Relaxed structures from a DFT study of interstitial P in MoO3 (Pnma)

They can include metastable forms and reference structures, such as a clean host or a free molecule. Learned potentials proposed many of the starting structures, and made any amorphous part.

A periodic cell (Mo64O192P, charge +2, atomic moments summing to 0.9 μB), relaxed in r2SCAN+rVV10:
257
Lattice="0 0 -15.6142 13.7642 0 -7.8071 0 -14.7136 -7.8071" pbc="T T T"
Mo 12.33 -11.955 -27.609
O 8.116 -13.747 -27.352
O 10.67 -11.955 -27.416
O 12.859 -13.795 -27.311
O 12.86 -10.114 -27.311
Mo 8.374 -13.902 -25.63
Mo 8.374 -10.007 -25.628
O 10.024 -13.847 -25.482
O 10.024 -10.063 -25.481
O 5.985 -13.786 -25.377
O 12.539 -11.955 -25.429
O 12.538 -8.277 -25.436
O 7.768 -11.954 -25.19
Mo 12.329 -11.954 -23.705
Mo 12.32 -8.269 -23.711
Mo 12.328 -4.591 -23.721
O 10.67 -4.567 -23.558
O 10.666 -11.954 -23.522
O 8.149 -10.493 -23.45
O 10.66 -8.276 -23.535
O 8.125 -6.379 -23.489
O 12.854 -13.795 -23.407
O 8.149 -13.415 -23.45
O 6.015 -11.955 -23.426
P 7.57 -11.954 -23.439
O 12.854 -10.114 -23.407
O 12.851 -6.434 -23.411
O 12.867 -2.755 -23.411
O 3.112 -13.8 -23.297
Mo 1.454 -13.797 -23.118
Mo 8.372 -6.351 -21.76
Mo 8.344 -2.717 -21.787
O 7.783 -11.954 -21.7
O 7.861 -8.267 -21.562
O 10.026 -6.372 -21.613
O 9.997 -2.731 -21.605
O 10.037 -13.86 -21.492
O 5.992 -13.778 -21.456
O 3.77 -11.957 -21.459
O 12.54 -11.955 -21.528
O 5.99 -10.132 -21.455
O 10.035 -10.048 -21.49
O 12.541 -8.276 -21.532
O 5.973 -6.435 -21.488
O 7.813 -4.559 -21.458
O 12.551 -4.594 -21.541
O 12.546 -0.917 -21.535
O 1.238 -13.791 -21.392
O 1.238 -10.118 -21.392
Mo 8.392 -13.908 -21.295
Mo 8.391 -10.002 -21.293
O 3.754 -8.267 -21.334
Mo 5.406 -11.955 -21.217
Mo 5.408 -8.256 -21.207
Mo 12.326 -11.954 -19.803
Mo 12.332 -8.269 -19.806
Mo 12.331 -4.595 -19.817
Mo 12.329 -0.924 -19.811
O 10.673 -4.593 -19.65
O 8.147 -13.748 -19.56
O 10.662 -11.954 -19.632
O 8.145 -10.163 -19.56
O 10.671 -8.265 -19.628
O 8.127 -6.45 -19.635
O 8.13 -2.734 -19.563
O 10.669 -0.925 -19.636
O 12.855 -13.794 -19.505
O 0.901 -11.955 -19.516
O 5.604 -11.956 -19.466
O 12.856 -10.115 -19.505
O 0.921 -8.278 -19.513
O 5.672 -8.285 -19.483
O 12.865 -6.436 -19.509
O 12.866 -2.757 -19.507
O 3.106 -13.768 -19.395
O 3.107 -10.144 -19.396
O 3.116 -6.435 -19.373
O 5.669 -4.594 -19.443
Mo 1.447 -13.794 -19.215
Mo 1.447 -10.116 -19.215
Mo 1.459 -6.436 -19.206
Mo 8.348 -6.476 -17.888
Mo 8.363 -2.829 -17.846
O 10.001 -6.46 -17.718
O 10.018 -2.813 -17.687
O 5.979 -13.789 -17.564
O 10.039 -13.769 -17.622
O 12.537 -11.955 -17.627
O 5.977 -10.122 -17.564
O 10.039 -10.139 -17.622
O 7.813 -8.279 -17.626
O 12.552 -8.278 -17.632
O 5.973 -6.444 -17.584
O 7.811 -4.625 -17.582
O 12.554 -4.601 -17.639
O 12.537 -0.919 -17.63
O 1.231 -13.791 -17.489
Mo 8.39 -13.778 -17.521
O 3.727 -11.956 -17.459
O 7.852 -11.955 -17.546
O 1.232 -10.118 -17.489
Mo 8.39 -10.133 -17.517
O 1.235 -6.439 -17.481
O 1.236 -2.757 -17.482
O 5.988 -2.753 -17.55
O 7.868 -0.922 -17.479
Mo 5.378 -11.956 -17.425
O 3.782 -8.288 -17.447
O 3.787 -4.598 -17.421
O 3.763 -0.929 -17.429
Mo 5.436 -8.281 -17.279
Mo 5.441 -4.61 -17.265
Mo 5.415 -0.931 -17.285
Mo 12.337 -11.955 -15.9
Mo 12.335 -8.276 -15.907
Mo 12.329 -4.606 -15.914
Mo 12.32 -0.927 -15.905
O 10.671 -4.631 -15.752
O 8.161 -13.83 -15.652
O 10.677 -11.954 -15.709
O 10.675 -8.287 -15.735
O 8.133 -6.472 -15.709
O 8.127 -2.811 -15.684
O 10.66 -0.921 -15.729
O 12.866 -13.793 -15.601
O 0.907 -11.955 -15.609
O 5.641 -11.956 -15.593
O 8.161 -10.081 -15.65
O 12.867 -10.117 -15.601
O 0.906 -8.275 -15.61
O 12.868 -6.441 -15.604
O 0.923 -4.599 -15.608
O 12.851 -2.762 -15.605
O 0.921 -0.919 -15.61
O 3.099 -13.806 -15.493
O 3.099 -10.105 -15.493
O 5.661 -8.284 -15.545
O 3.111 -6.449 -15.471
O 5.675 -4.615 -15.54
O 3.116 -2.759 -15.47
O 5.664 -0.892 -15.549
Mo 1.44 -13.799 -15.311
Mo 1.44 -10.11 -15.31
Mo 1.454 -6.437 -15.303
Mo 1.458 -2.761 -15.303
Mo 8.345 -6.481 -13.975
Mo 8.373 -2.847 -13.955
Mo 8.376 -13.783 -13.822
Mo 8.376 -10.128 -13.818
O 9.999 -6.47 -13.797
O 10.027 -2.825 -13.811
O 7.863 -0.929 -13.754
O 10.027 -13.78 -13.732
O 3.719 -11.957 -13.653
Mo 5.366 -11.955 -13.726
O 7.832 -11.955 -13.738
O 12.539 -11.955 -13.719
O 10.028 -10.131 -13.733
O 12.546 -8.279 -13.728
O 5.977 -6.445 -13.657
O 7.811 -4.637 -13.66
O 12.552 -4.602 -13.735
O 5.975 -2.76 -13.68
O 12.54 -0.92 -13.726
O 1.232 -13.794 -13.584
O 5.974 -13.797 -13.637
O 1.232 -10.115 -13.583
O 5.971 -10.114 -13.636
O 7.805 -8.284 -13.639
O 1.234 -6.44 -13.577
O 1.237 -2.756 -13.578
O 3.781 -8.287 -13.515
O 3.781 -4.608 -13.522
O 3.756 -0.927 -13.527
Mo 5.435 -8.284 -13.36
Mo 5.436 -4.612 -13.363
Mo 5.41 -0.94 -13.399
Mo 12.33 -8.272 -12.003
Mo 12.331 -4.601 -12.01
Mo 12.331 -0.926 -12
O 10.67 -8.273 -11.828
O 8.13 -6.458 -11.757
O 10.673 -4.606 -11.845
O 8.129 -2.746 -11.833
O 10.67 -0.931 -11.822
O 0.904 -11.955 -11.709
O 5.573 -11.956 -11.717
O 8.116 -10.161 -11.737
O 0.922 -8.278 -11.705
O 12.866 -6.439 -11.7
O 0.925 -4.597 -11.705
O 12.864 -2.76 -11.702
O 0.92 -0.918 -11.706
O 5.673 -0.911 -11.675
O 3.108 -13.77 -11.579
O 3.108 -10.142 -11.58
O 5.673 -8.276 -11.616
O 3.116 -6.437 -11.565
O 5.669 -4.602 -11.637
O 3.116 -2.759 -11.567
Mo 1.447 -13.793 -11.407
Mo 1.448 -10.116 -11.407
Mo 1.459 -6.435 -11.4
Mo 1.458 -2.76 -11.399
Mo 8.349 -2.722 -10.086
Mo 5.387 -11.955 -9.956
Mo 8.363 -6.368 -10.038
O 10.017 -6.386 -9.878
O 10.002 -2.739 -9.915
O 5.983 -10.123 -9.763
O 7.808 -4.571 -9.779
O 12.553 -4.595 -9.831
O 5.974 -2.752 -9.778
O 7.817 -0.92 -9.82
O 12.551 -0.917 -9.825
O 1.233 -13.79 -9.682
O 1.233 -10.12 -9.682
O 7.865 -8.273 -9.673
O 1.236 -6.437 -9.675
O 5.985 -6.442 -9.742
O 1.235 -2.756 -9.674
O 3.766 -11.956 -9.632
O 3.761 -8.267 -9.621
O 3.786 -4.592 -9.614
O 3.784 -0.908 -9.639
Mo 5.413 -8.264 -9.478
Mo 5.441 -4.584 -9.459
Mo 5.437 -0.915 -9.472
Mo 12.333 -0.92 -8.1
O 8.132 -2.727 -7.904
O 10.674 -0.911 -7.928
O 0.918 -11.955 -7.804
O 0.922 -8.276 -7.803
O 0.923 -4.597 -7.8
O 0.905 -0.92 -7.803
O 3.113 -10.111 -7.682
O 5.662 -8.303 -7.741
O 3.117 -6.434 -7.664
O 5.675 -4.58 -7.733
O 3.111 -2.745 -7.663
O 5.664 -0.914 -7.738
Mo 1.454 -10.113 -7.503
Mo 1.458 -6.434 -7.496
Mo 1.454 -2.758 -7.496
O 5.979 -2.751 -5.851
O 1.238 -6.439 -5.771
O 1.233 -2.755 -5.77
O 7.808 -0.913 -5.832
O 3.782 -4.585 -5.714
O 3.783 -0.908 -5.708
Mo 5.436 -4.583 -5.556
Mo 5.437 -0.912 -5.553
O 0.925 -4.598 -3.898
O 0.92 -0.917 -3.898
O 3.116 -2.756 -3.759
O 5.675 -0.92 -3.81
Mo 1.458 -2.761 -3.593

A periodic cell (Mo64O192P, charge +4, atomic moments summing to 0.9 μB), relaxed in r2SCAN+rVV10 with forces of up to 0.17 eV/Å left:
257
Lattice="0 0 -15.6142 13.7642 0 -7.8071 0 -14.7136 -7.8071" pbc="T T T"
Mo 12.316 -11.985 -27.625
O 10.663 -11.961 -27.471
O 8.072 -13.809 -27.406
O 12.851 -13.804 -27.347
O 12.88 -10.129 -27.317
Mo 8.297 -13.809 -25.678
Mo 8.313 -10.127 -25.647
O 9.952 -13.825 -25.528
O 12.569 -11.971 -25.471
O 9.969 -10.116 -25.474
O 12.521 -8.271 -25.461
O 7.767 -11.972 -25.373
O 5.916 -13.825 -25.325
Mo 12.32 -11.974 -23.743
Mo 12.304 -8.294 -23.727
Mo 12.306 -4.614 -23.74
O 10.665 -12.017 -23.614
O 10.65 -4.624 -23.603
O 8.063 -13.787 -23.498
O 8.063 -10.139 -23.475
O 10.651 -8.271 -23.536
O 8.121 -6.42 -23.478
O 12.877 -13.799 -23.409
O 12.838 -10.127 -23.442
O 12.863 -6.452 -23.427
O 12.84 -2.772 -23.45
O 3.141 -13.918 -23.306
O 5.611 -11.945 -23.34
Mo 1.489 -13.869 -23.129
P 4.512 -9.113 -22.357
Mo 8.257 -13.766 -21.77
Mo 8.392 -10.139 -21.761
O 10.044 -10.271 -21.671
Mo 8.354 -6.501 -21.747
Mo 8.379 -2.73 -21.739
O 9.909 -13.716 -21.585
O 12.553 -8.3 -21.555
O 6.008 -6.427 -21.614
O 10.001 -6.339 -21.577
O 12.514 -4.607 -21.558
O 10.034 -2.799 -21.631
O 12.55 -0.936 -21.557
O 5.918 -13.828 -21.517
O 7.651 -11.914 -21.456
O 12.53 -11.95 -21.55
O 5.388 -10.085 -21.544
O 8 -8.308 -21.474
O 7.667 -4.593 -21.462
O 1.258 -13.815 -21.409
O 1.242 -10.085 -21.428
O 3.912 -8.059 -21.438
O 3.652 -12.17 -21.322
Mo 5.308 -12.049 -21.177
Mo 4.841 -6.74 -20.198
Mo 12.341 -11.95 -19.822
Mo 12.32 -8.297 -19.832
Mo 12.307 -4.612 -19.828
Mo 12.308 -0.942 -19.831
O 10.663 -8.324 -19.68
O 10.651 -0.945 -19.681
O 8.043 -13.798 -19.586
O 10.691 -11.947 -19.616
O 8.09 -10.118 -19.614
O 8.081 -6.458 -19.575
O 10.655 -4.589 -19.633
O 8.135 -2.786 -19.603
O 12.878 -13.791 -19.51
O 0.944 -11.958 -19.521
O 5.589 -11.968 -19.473
O 12.89 -10.118 -19.493
O 0.879 -8.281 -19.52
O 12.841 -6.456 -19.522
O 12.851 -2.77 -19.513
O 3.065 -10.063 -19.447
O 3.094 -6.557 -19.432
O 5.463 -5.236 -19.403
O 3.108 -13.852 -19.324
O 5.584 -7.996 -19.316
Mo 1.451 -13.825 -19.196
Mo 1.42 -10.146 -19.17
Mo 1.291 -6.451 -19.236
Mo 8.316 -13.807 -17.867
Mo 8.325 -10.138 -17.882
Mo 8.327 -2.772 -17.865
Mo 8.339 -6.459 -17.844
O 9.975 -13.802 -17.737
O 9.978 -10.129 -17.718
O 9.995 -6.47 -17.712
O 5.917 -2.833 -17.712
O 9.977 -2.76 -17.674
O 7.771 -11.959 -17.568
O 12.603 -11.939 -17.613
O 5.972 -10.111 -17.62
O 7.774 -8.295 -17.551
O 12.562 -8.3 -17.635
O 7.76 -4.622 -17.587
O 12.53 -4.613 -17.637
O 7.754 -0.953 -17.57
O 12.524 -0.914 -17.647
O 1.2 -13.801 -17.481
O 5.924 -13.793 -17.518
O 1.272 -10.112 -17.456
O 1.237 -6.456 -17.536
O 1.258 -2.799 -17.515
O 3.756 -0.98 -17.478
O 3.767 -11.913 -17.421
O 3.775 -4.66 -17.442
O 3.822 -8.298 -17.344
O 6.005 -6.485 -17.286
Mo 5.432 -4.623 -17.31
Mo 5.41 -0.958 -17.287
Mo 5.422 -11.96 -17.25
Mo 5.477 -8.332 -17.156
Mo 12.341 -11.973 -15.898
Mo 12.355 -8.266 -15.913
Mo 12.301 -4.585 -15.917
Mo 12.309 -0.913 -15.92
O 10.687 -11.922 -15.775
O 10.646 -4.61 -15.753
O 8.124 -13.78 -15.683
O 8.105 -10.121 -15.678
O 10.704 -8.345 -15.741
O 8.178 -6.445 -15.657
O 8.06 -2.785 -15.695
O 10.656 -0.882 -15.739
O 12.896 -13.778 -15.602
O 0.926 -11.95 -15.601
O 13.054 -10.127 -15.602
O 0.89 -8.285 -15.613
O 12.861 -6.449 -15.605
O 0.897 -4.631 -15.628
O 12.835 -2.758 -15.616
O 0.922 -0.951 -15.63
O 5.615 -1.036 -15.566
O 3.109 -13.783 -15.497
O 5.646 -11.883 -15.529
O 3.058 -6.464 -15.49
O 5.648 -4.513 -15.546
O 3.1 -2.808 -15.479
O 3.098 -10.093 -15.408
O 5.683 -8.423 -15.421
Mo 1.457 -13.787 -15.293
Mo 1.439 -10.123 -15.268
Mo 1.403 -6.462 -15.269
Mo 1.442 -2.804 -15.316
Mo 8.355 -13.769 -13.958
Mo 8.344 -10.109 -13.95
Mo 8.318 -2.758 -13.967
Mo 8.376 -6.437 -13.926
O 10.012 -13.757 -13.798
O 10.001 -10.13 -13.797
O 9.975 -2.747 -13.828
O 5.976 -13.773 -13.727
O 12.573 -11.929 -13.743
O 12.566 -8.309 -13.737
O 5.93 -6.455 -13.687
O 10.029 -6.435 -13.742
O 7.796 -4.609 -13.656
O 12.534 -4.605 -13.732
O 7.768 -0.919 -13.675
O 12.559 -0.92 -13.734
O 1.262 -13.788 -13.564
O 7.794 -11.947 -13.639
O 1.191 -10.112 -13.552
O 5.961 -10.119 -13.551
O 7.814 -8.273 -13.643
O 1.212 -6.451 -13.552
O 3.732 -4.638 -13.598
Mo 5.385 -4.616 -13.599
O 1.207 -2.788 -13.598
O 5.951 -2.775 -13.603
O 3.77 -11.969 -13.534
O 3.755 -8.24 -13.497
O 3.758 -0.96 -13.521
Mo 5.409 -8.275 -13.445
Mo 5.423 -11.945 -13.342
Mo 5.411 -0.954 -13.344
Mo 12.317 -8.315 -12.013
Mo 12.306 -4.566 -12.009
Mo 12.319 -0.901 -12.013
O 10.663 -8.292 -11.861
O 10.664 -0.904 -11.866
O 8.111 -10.104 -11.76
O 8.072 -6.46 -11.751
O 10.654 -4.589 -11.842
O 8.125 -2.751 -11.781
O 0.934 -11.944 -11.685
O 3.126 -10.133 -11.659
O 0.935 -8.287 -11.687
O 12.941 -6.447 -11.73
O 5.641 -4.664 -11.728
O 0.885 -4.606 -11.706
O 12.863 -2.761 -11.701
O 0.906 -0.933 -11.717
O 5.624 -12.031 -11.615
O 5.691 -8.231 -11.628
O 3.083 -6.402 -11.564
O 3.084 -2.781 -11.62
O 5.626 -0.885 -11.618
O 3.125 -13.764 -11.528
Mo 1.47 -13.78 -11.387
Mo 1.484 -10.116 -11.397
Mo 1.423 -6.436 -11.401
Mo 1.432 -2.769 -11.403
Mo 8.331 -2.763 -10.054
Mo 8.343 -6.454 -10.025
O 10 -6.468 -9.911
Mo 5.398 -4.589 -9.932
O 12.557 -4.635 -9.855
O 9.985 -2.755 -9.869
O 5.93 -10.143 -9.802
O 3.726 -8.306 -9.805
Mo 5.381 -8.29 -9.776
O 7.775 -4.609 -9.785
O 3.751 -4.548 -9.758
O 5.96 -2.747 -9.84
O 12.549 -0.906 -9.833
O 1.225 -13.775 -9.659
O 7.751 -8.277 -9.714
O 1.174 -6.444 -9.677
O 5.868 -6.445 -9.678
O 1.256 -2.763 -9.671
O 7.782 -0.927 -9.732
O 3.739 -11.929 -9.6
O 1.411 -10.106 -9.639
O 3.764 -0.969 -9.595
Mo 5.398 -11.978 -9.458
Mo 5.418 -0.932 -9.445
Mo 12.321 -0.928 -8.108
O 5.69 -4.435 -7.925
O 10.666 -0.894 -7.946
O 1.125 -11.904 -7.779
O 5.418 -8.484 -7.788
O 0.963 -8.29 -7.815
O 3.096 -6.395 -7.81
O 0.904 -4.587 -7.813
O 8.092 -2.783 -7.845
O 0.939 -0.924 -7.795
O 5.657 -0.993 -7.71
Mo 1.45 -6.394 -7.552
O 3.121 -2.801 -7.606
Mo 1.393 -10.106 -7.508
Mo 1.457 -2.743 -7.496
O 3.317 -9.849 -7.447
Mo 5.597 -4.46 -6.214
O 7.835 -0.92 -5.851
O 1.302 -6.451 -5.813
O 3.977 -4.87 -5.83
O 1.194 -2.781 -5.774
O 5.914 -2.728 -5.746
O 3.749 -0.831 -5.701
Mo 5.405 -0.827 -5.56
O 0.931 -4.64 -3.924
O 0.964 -0.92 -3.888
O 3.119 -2.827 -3.827
O 5.659 -0.853 -3.843
Mo 1.467 -2.744 -3.623

A periodic cell (Mo32O96P, charge -3), relaxed in r2SCAN+rVV10 with forces of up to 0.53 eV/Å left:
129
Lattice="0 7.3568 -7.8071 0 -7.3568 -7.8071 -13.7642 0 0" pbc="T T T"
Mo -5.43 0.943 -13.907
O -3.77 0.951 -13.793
O -1.211 -0.96 -13.728
O -5.962 -0.904 -13.65
O -10.086 -0.857 -13.575
O -12.506 0.937 -13.633
O -7.795 0.932 -13.64
Mo -8.429 -0.849 -13.481
O -3.121 -0.958 -11.858
Mo -1.455 -0.924 -11.945
Mo -1.469 2.762 -11.918
O -5.622 -2.723 -11.783
O -0.949 0.912 -11.781
O -5.629 0.968 -11.786
O -3.129 2.765 -11.784
O -0.897 -2.776 -11.739
O -10.617 -2.746 -11.669
O -12.845 -0.92 -11.692
O -8.173 -0.895 -11.691
O -12.927 2.763 -11.676
O -8.16 2.758 -11.669
Mo -12.277 -2.748 -11.554
Mo -12.297 0.928 -11.565
O -10.639 0.948 -11.641
Mo -5.463 0.928 -10.025
Mo -5.465 4.594 -10.013
O -5.938 -4.596 -9.854
Mo -5.43 -2.75 -9.915
O -1.257 2.767 -9.864
O -7.784 -2.757 -9.755
O -3.772 -2.716 -9.818
O -5.991 -0.881 -9.804
O -1.266 -0.912 -9.819
O -3.805 0.931 -9.823
O -3.807 4.594 -9.812
O -10.031 -4.594 -9.701
O -1.107 -4.593 -9.699
O -12.493 -2.787 -9.75
O -10.016 -0.928 -9.695
O -12.503 0.93 -9.721
O -7.784 0.916 -9.695
O -10.042 2.759 -9.686
O -5.993 2.757 -9.727
O -12.503 4.594 -9.72
O -7.787 4.606 -9.697
Mo -8.373 -4.596 -9.613
Mo -8.359 -0.924 -9.566
Mo -8.383 2.761 -9.619
Mo -1.105 2.762 -8.154
Mo -1.453 -0.936 -8.027
Mo -1.451 6.459 -8.027
O -5.658 -6.45 -7.894
O -3.146 -4.594 -7.923
O -5.661 -2.741 -7.892
O -0.866 0.947 -7.865
O -0.862 4.577 -7.86
O -0.953 -6.453 -7.832
O -12.893 -4.593 -7.769
O -8.158 -4.597 -7.79
Mo -1.493 -4.594 -7.783
O -0.954 -2.736 -7.827
O -12.83 -0.938 -7.809
O -8.166 -0.947 -7.75
O -3.11 -0.852 -7.844
O -12.921 2.763 -7.81
O -3.027 2.761 -7.846
O -3.107 6.373 -7.84
O -12.829 6.462 -7.81
O -10.618 -6.402 -7.741
O -10.619 -2.786 -7.741
Mo -12.23 0.859 -7.674
O -10.57 0.868 -7.746
O -5.599 0.913 -7.714
O -8.19 2.763 -7.745
O -5.616 4.605 -7.722
Mo -12.231 4.667 -7.671
O -10.571 4.657 -7.746
O -8.164 6.465 -7.749
Mo -12.276 -6.409 -7.646
Mo -12.277 -2.779 -7.642
P -3.138 2.755 -6.275
Mo -5.434 -2.777 -6.096
O -3.773 -2.777 -5.984
Mo -5.744 0.91 -5.958
Mo -5.739 4.61 -5.96
O -5.975 -4.596 -5.938
O -1.282 -4.596 -5.921
O -1.213 -0.867 -5.922
O -12.488 0.924 -5.873
O -3.833 1.471 -5.854
O -1.65 2.76 -5.897
O -3.839 4.041 -5.859
O -12.487 4.6 -5.872
O -10.053 -4.6 -5.782
O -12.504 -2.769 -5.825
O -7.804 -2.771 -5.831
O -10.087 -0.977 -5.771
O -5.981 -0.935 -5.836
O -7.779 0.885 -5.842
O -10.116 2.766 -5.823
O -6.177 2.76 -5.817
O -7.777 4.638 -5.838
Mo -8.396 -4.599 -5.702
Mo -8.43 -0.987 -5.673
Mo -8.456 2.762 -5.742
Mo -1.454 -0.908 -4.138
O -5.63 -2.804 -3.971
O -0.945 -2.745 -3.978
O -3.119 -0.876 -4.048
O -5.62 0.888 -3.974
O -12.843 -0.913 -3.884
O -8.179 -0.939 -3.882
O -10.615 0.913 -3.865
O -0.895 0.943 -3.928
O -12.879 2.762 -3.937
O -8.219 2.76 -3.922
Mo -12.296 -2.76 -3.754
O -10.637 -2.781 -3.833
Mo -12.274 0.916 -3.75
O -3.038 2.761 -3.697
Mo -1.364 2.762 -3.639
Mo -5.428 0.914 -2.109
O -5.993 -0.951 -1.999
O -1.264 -0.926 -2.01
O -3.769 0.879 -2.013
O -10.018 -0.905 -1.884
O -7.786 0.921 -1.948
O -12.49 0.956 -1.943
Mo -8.36 -0.911 -1.758

A periodic cell (Mo32O96P, charge -3), relaxed in r2SCAN+rVV10 with forces of up to 0.23 eV/Å left:
129
Lattice="0 7.3568 -7.8071 0 -7.3568 -7.8071 -13.7642 0 0" pbc="T T T"
Mo -5.378 0.876 -13.813
O -5.944 -0.942 -13.675
O -1.261 -0.939 -13.72
O -12.497 0.905 -13.722
O -3.719 0.904 -13.737
O -9.994 -0.861 -13.629
O -7.737 0.933 -13.607
Mo -8.337 -0.931 -13.453
Mo -1.46 -0.925 -11.9
Mo -1.469 2.759 -11.868
O -3.12 -0.918 -11.786
O -5.615 0.941 -11.76
O -0.878 0.913 -11.771
O -3.129 2.759 -11.783
O -5.609 -2.786 -11.709
O -0.89 -2.755 -11.725
O -12.837 -0.896 -11.661
O -8.145 -0.913 -11.664
O -10.672 0.964 -11.679
O -12.87 2.759 -11.725
O -10.627 -2.801 -11.608
O -8.223 2.76 -11.646
Mo -12.292 -2.763 -11.536
Mo -12.33 0.925 -11.459
Mo -8.087 -4.598 -10.007
Mo -5.373 -2.713 -9.899
Mo -5.4 0.943 -9.923
Mo -5.4 4.575 -9.924
O -1.301 -4.596 -9.751
O -7.756 -2.761 -9.777
O -3.715 -2.742 -9.806
O -5.938 -0.901 -9.789
O -1.276 -0.901 -9.781
O -3.744 0.965 -9.835
O -6.051 2.759 -9.809
O -1.25 2.762 -9.799
O -3.744 4.554 -9.834
O -6.067 -4.598 -9.735
O -12.505 -2.735 -9.69
O -7.836 0.912 -9.718
O -12.484 0.955 -9.692
O -10.04 2.759 -9.673
O -12.485 4.564 -9.693
O -7.837 4.606 -9.715
O -10.004 -0.955 -9.639
Mo -8.382 2.759 -9.611
O -9.846 -4.599 -9.525
Mo -8.341 -0.908 -9.546
Mo -1.518 -0.859 -7.983
Mo -1.481 2.759 -7.972
Mo -1.517 6.377 -7.984
O -3.198 -4.599 -7.862
Mo -1.536 -4.598 -7.94
O -3.178 -0.864 -7.888
O -3.14 2.76 -7.884
O -3.176 6.381 -7.889
O -5.613 -6.45 -7.831
O -0.863 -6.467 -7.828
O -10.687 -5.954 -7.789
O -13.008 -4.598 -7.829
P -9.926 -4.598 -7.794
O -8.356 -4.599 -7.784
O -10.686 -3.241 -7.79
O -5.613 -2.744 -7.832
O -0.865 -2.729 -7.825
O -8.099 -0.961 -7.763
O -12.827 -0.912 -7.817
O -0.889 0.93 -7.833
O -5.624 0.954 -7.836
O -8.15 2.757 -7.783
O -5.625 4.566 -7.837
O -0.887 4.589 -7.83
O -12.826 6.429 -7.817
O -8.098 6.481 -7.763
Mo -12.569 -6.448 -7.675
Mo -12.569 -2.749 -7.676
O -10.632 0.934 -7.691
O -12.827 2.759 -7.728
O -10.631 4.583 -7.693
Mo -12.293 0.937 -7.565
Mo -12.292 4.581 -7.565
O -9.852 -4.597 -6.042
Mo -5.378 -2.715 -6.006
Mo -5.403 0.944 -6.019
Mo -5.403 4.575 -6.02
O -6.07 -4.598 -5.907
O -1.284 -4.599 -5.919
O -12.497 -2.744 -5.916
O -3.719 -2.742 -5.931
O -5.943 -0.896 -5.869
O -1.262 -0.896 -5.913
O -3.746 0.962 -5.919
Mo -8.378 2.759 -5.945
O -6.047 2.76 -5.86
O -1.255 2.759 -5.878
O -3.746 4.556 -5.92
O -7.735 -2.77 -5.801
O -9.993 -0.979 -5.821
O -12.506 0.904 -5.769
O -7.841 0.906 -5.84
O -10.031 2.759 -5.814
O -12.504 4.614 -5.768
O -7.842 4.613 -5.843
Mo -8.09 -4.597 -5.569
Mo -8.337 -0.907 -5.646
Mo -1.46 -0.914 -4.094
Mo -1.467 2.76 -4.062
O -5.613 -2.778 -3.953
O -0.878 -2.752 -3.966
O -3.12 -0.921 -3.978
O -3.127 2.759 -3.958
O -10.672 -2.803 -3.87
O -12.837 -0.942 -3.854
O -8.145 -0.927 -3.855
O -5.611 0.949 -3.902
O -0.89 0.917 -3.916
O -8.185 2.76 -3.93
O -10.627 0.963 -3.804
O -12.836 2.759 -3.819
Mo -12.33 -2.764 -3.652
Mo -12.292 0.924 -3.729
Mo -5.373 0.874 -2.092
O -5.939 -0.938 -1.983
O -1.275 -0.94 -1.974
O -7.756 0.923 -1.973
O -3.715 0.902 -2
O -12.503 0.895 -1.883
O -10.005 -0.883 -1.83
Mo -8.341 -0.93 -1.739
